C9H9Cl2NO (P-1): theory against experiment

Volume
- calculated, r2SCAN+rVV10: 10.74 Å³/atom
- expt.: 12.08 Å³/atom (293 K, diffraction)